Computed values

Calculations on a (11-20)-oriented θ-TaN surface (P-6m2) (7.3 Å thick film) with GGA-PBE yield a density of states N(E) averaged over approximately E_F ± 0.2 eV of 0.535 states/eV per atom.
With revPBE, we obtain for ordered Ba1.5Sr0.5ScNbO6 (P4mm) (remark: doubtful: it includes the strain energy of another functional's geometry) an alloy formation enthalpy from the P4/mmm parent compounds Ba2ScNbO6 and Sr2ScNbO6 of 1.011 meV atom⁻¹.
Calculations on a (110)-oriented antifluorite Be2B surface (9.7 Å thick film) with PBEsol+D3(BJ) yield an E_vac − E_F of 4.9 eV.
Calculations on neutral oxygen in an interstitial position (O_{i}) in PdNi3Si4 (P21/m) (relative to the pure elements, supercell of 32 atoms) with r²SCAN (remark: doubtful: it includes the strain energy of another functional's geometry) yield an E_f of 0.3 eV.
Calculations on substitutional gold on the platinum site (Au_{Pt}) in Cs2PtC2 (P-3m1) (site fraction 1/6) with GGA-PBEsol yield a substitution energy of 1.0 eV.
With PBE+D3(BJ), we obtain for a neutral gallium-site vacancy (V_{Ga}) in ordered In0.75Ga0.25Se (P3m1) (relative to the pure elements, supercell of 32 atoms) (remark: doubtful) an E_f of 2.1 eV.
Calculations on Ba2SrHf3O9 (Cmmm) with GGA-PBE yield a formation energy of -3.3 eV atom⁻¹.
Calculations on ScInCd2Al2O8 (Pm) with GGA-PBE yield a crystallographic density D_x of 5.418 g/cm^3, an average nearest-neighbor distance of 2.002 angstrom, a lattice parameter a of 5.798 angstrom, a lattice constant b of 3.335 angstrom, a unit-cell parameter c of 9.197 angstrom and a lattice angle β of the conventional cell of 102.5 deg.
Calculations on substitutional indium on the cadmium site (In_{Cd}) in zinc-blende CdSe (site fraction 1/16) with RPBE (remark: doubtful: the moment doesn't fit the electron count, so bands are partly filled on this k-mesh) yield a total spin magnetic moment of the cell of 0.593 μ_B and a maximum atom-resolved spin moment of 0.081 μ_B.
Calculations on PbCdHgSeTe2 (Cm) with GGA-PBEsol (remark: doubtful: the cell and its end members may not have kept one structure) yield an alloy formation enthalpy from the Cm parent compounds PbCd2SeTe2 and PbHg2SeTe2 of 3.237 meV atom⁻¹.
With GGA-PBE, we obtain for a (010)-oriented SnGe2Te3 surface (Cm) (6.4 Å thick film) (remark: doubtful: it includes the strain energy of another functional's geometry) a specific surface energy of 0.3 J m-2.
Calculations on a (11-20)-oriented ordered In0.5Ga0.5P surface (P3m1) (8.0 Å thick film) with GGA-PBEsol yield an average nearest-neighbor distance of 2.377 angstrom, a z_max − z_min of the slab's atomic positions of 6.671 angstrom and a minimum interatomic distance of 2.303 angstrom.
Calculations on Ag (C2/m) with GGA-PBE yield a density of states N(E) averaged over approximately E_F ± 0.2 eV of 0.273 states/eV per atom and a Fermi velocity averaged over the Fermi surface of 13.92 10⁵ m/s.
Calculations on CsRbAgBiBr6 (P4mm) with DFT-LDA yield a formation energy of -1.3 eV atom⁻¹.
With GGA-PBE, we obtain for a (100)-oriented GeSc2Te4 surface (I-4m2) (8.9 Å thick film) a conduction band minimum below the vacuum level of 4.2 eV.
Calculations on YSi2TaO8 (I-4m2) with HSE06@PBE yield a computed maximum bandgap in the neighbourhood of the Fermi energy of 5.400 eV and a computed gap between the highest occupied and lowest unoccupied levels of 5.400 eV.
Calculations on Hf3Ge2 (P4/mbm) with PET-OMat-S (machine-learned potential) yield a formation energy of -0.7 eV atom⁻¹.
With r²SCAN, we obtain for Cd4HgZnSe3Te3 (Cm) a crystallographic density D_x of 5.962 g/cm^3, an average nearest-neighbor distance of 2.665 angstrom, a lattice parameter a of 16.53 angstrom, a lattice constant b of 4.436 angstrom, a unit-cell parameter c of 10.54 angstrom and a lattice angle β of the conventional cell of 105.6 deg.
Calculations on TaC (P63mc) with GGA-PBEsol yield a lattice parameter a of 3.398 angstrom and a unit-cell parameter c of 11.00 angstrom.
With GGA-PBE, we obtain for Cs2PdHgICl5 (I4mm) a ⟨ε_∞⟩ of 4.599 and a zero-frequency electronic refractive index (directional average) of 2.144.
With PBE+D3(BJ), we obtain for In3Se2S (Cm) a directional harmonic mean hole mass ⟨1/m_h*⟩⁻¹ of 0.147 m0.
Calculations on a (010)-oriented Ag3O4 surface (P21/c) (9.2 Å thick film) with r2SCAN+D3(BJ) yield an E_vac − E_F of 6.2 eV.
With DFT-LDA, we obtain for 3R-NbSe2 a V/N of 21 Å³/atom. In experiments on NbSe2 (R3m), the volume is 21.62 Å³/atom (diffraction).
Calculations on the (010) surface of Ta2NbP3 (Amm2) (8.2 Å film) with GGA-PBEsol (remark: doubtful: the cell's symmetry or starting geometry may have kept it from a lower structure) yield an E_vac − E_F of 4.2 eV.